DFT results

When ordered KO₃Br₀.₅Cl₀.₅ (R3m, #160) is calculated with PBE0, the calculated band-gap energy is 6.64 eV.

We ran PBE on ScYAlN₃ (P3m1, #156) and found that its calculated band-gap energy is 0.32 eV.

We ran HSE06 on hexagonal LaCl3 (P63/m) and found that its calculated band-gap energy is 5.71 eV. Experimentally, it has a band gap of 7.0 eV.

We ran r²SCAN on rutile SnO2 (P42/mnm) (-1.6% biaxial strain in the (001) plane) and found that its calculated band-gap energy is 1.89 eV. In the lab, unstrained SnO2 (P42/mnm) shows a band gap of 3.6 eV (300 K, optical).

We ran revPBE on ordered Zr₀.₂₅Ti₀.₅Hf₀.₂₅N (P4mm, #99) (lattice fixed to that of ZrTi₂NbN₄) and found that its calculated band-gap energy is 0.00 eV.

When Li₄Cl₃F (Pm3̄m, #221) is calculated with HSE06@PBE, the calculated band-gap energy is 7.30 eV.

When B2 WMo (Pm-3m) is calculated with AM05, the calculated band-gap energy is 0.00 eV.

When CsCl-type LiMg is calculated with LAK, the calculated band-gap energy is 0.00 eV.

When B₂NP (P3m1, #156) is calculated with TPSS, the calculated band-gap energy is 0.23 eV.

When SrCaMg4Sb4 (C2/m) is calculated with AM05, the calculated band-gap energy is 0.95 eV.

We ran PBE on aluminium ((110) plane strained biaxially by +1%) and found that its calculated band-gap energy is 0.00 eV. In experiments on unstrained Al (Fm-3m), the band gap is 0 eV (a metal, no gap).

When tetragonal BaO2 (I4/mmm) (-1.2% biaxial strain in the (001) plane) is calculated with PBE0@PBE, the calculated band-gap energy is 4.72 eV.

We ran PBE on Li₂CGe (P6₃/mmc, #194) and found that its calculated band-gap energy is 0.00 eV.

We ran PBE on fluorite-type platinum dialuminide (Fm3̄m, #225) (lattice fixed to that of PtGa₂) and found that its calculated band-gap energy is 0.00 eV. In the lab, unstrained PtAl2 (Fm-3m) shows a band gap of 0 eV (a metal, no gap).

When MgO (Fm-3m) (+3.38% shear strain between [001] and [110]) is calculated with HSE06@PBE, the calculated band-gap energy is 6.33 eV. Measurements on unstrained MgO (rock salt, Fm-3m) find a band gap of 7.83 eV.

When cadmium monoxide (Fm3̄m, #225) (at p = 4 GPa) is calculated with PBEsol, the calculated band-gap energy is 0.00 eV. When CdO (Fm-3m) at ambient pressure is measured, the optical gap is 2.1 eV (mostly optical values, may exceed electronic gap).

We ran HSE06 on rock-salt PbSe (Fm-3m) and found that its calculated band-gap energy is 0.73 eV. When PbSe (Fm-3m) is measured, the band gap is 0.27 eV (cubic, 300 K).

When α-elemental tin (Fd3̄m, #227) ((001) plane strained biaxially by -2%) is calculated with r²SCAN, the calculated band-gap energy is 0.00 eV. Experiment gives unstrained Sn (Fd-3m) a band gap of 0 eV (at an unstated temperature).

We ran LDA (VWN) on BaAgSF (P4/nmm, #129) and found that its calculated band-gap energy is 1.38 eV.

We ran PBEsol on titanium monosulphide (P6̄m2, #187) and found that its calculated band-gap energy is 0.00 eV.

When B32 lithium aluminide (uniaxially strained by +3% along [111], zero transverse strain) is calculated with PW91, the calculated band-gap energy is 0.00 eV. Experiment gives unstrained LiAl (NaTl type, Fd-3m) a band gap of 0 eV (metallic, no gap).

When fluorite-type strontium dichloride is calculated with HSE06@PBE, the calculated band-gap energy is 6.68 eV. In experiments on it, the band gap is 7.5 eV.

When C (Fd-3m) (at 5 GPa) is calculated with LDA, the calculated band-gap energy is 4.23 eV. Experiment gives C (diamond, Fd-3m) at ambient pressure a band gap of 5.33 eV (indirect).

We ran PBE on MoSi₂C₃ (P3m1, #156) and found that its calculated band-gap energy is 0.00 eV.

We ran PW91 on Ti2CuAl (P4/mmm) and found that its calculated band-gap energy is 0.00 eV.

When rock-salt LaS (Fm-3m) (-2.4% biaxial strain in the (001) plane, other dimensions held) is calculated with PBE, the calculated band-gap energy is 0.00 eV. When unstrained LaS (Fm-3m) is measured, the band gap is 0 eV (a metal, no gap).

We ran revPBE on gamma-zirconium monohydride ([001]–[100] shear strain: +0.75%) and found that its calculated band-gap energy is 0.00 eV.

When NaCl-type calcium monoselenide is calculated with TASK, the calculated band-gap energy is 3.34 eV. As measured, CaSe (Fm-3m) has a band gap of 3.85 eV (NaCl type, single crystal, 2 K, indirect, X conduction band to Γ valence band).

When indium monophosphide is calculated with PBE, the calculated band-gap energy is 0.47 eV. As measured, it has a band gap of 1.34 eV (298 K).

We ran GW (G₀W₀@PBE) on zinc-blende AlP (F-43m) and found that its calculated band-gap energy is 2.36 eV. As measured, it has a band gap of 2.45 eV (300 K).

We ran PBEsol on hexagonal dilithium peroxide ((112̄0) plane strained biaxially by +1.5%) and found that its calculated band-gap energy is 2.03 eV. In experiments on unstrained LiO (P63/mmc), the optical gap is 3.0 eV (powder, 295 K, UV/Vis diffuse reflectance).

When rock-salt caesium chloride is calculated with PBE, the calculated band-gap energy is 4.91 eV. Measurements on CsCl (Pm-3m) find a band gap of 8.3 eV.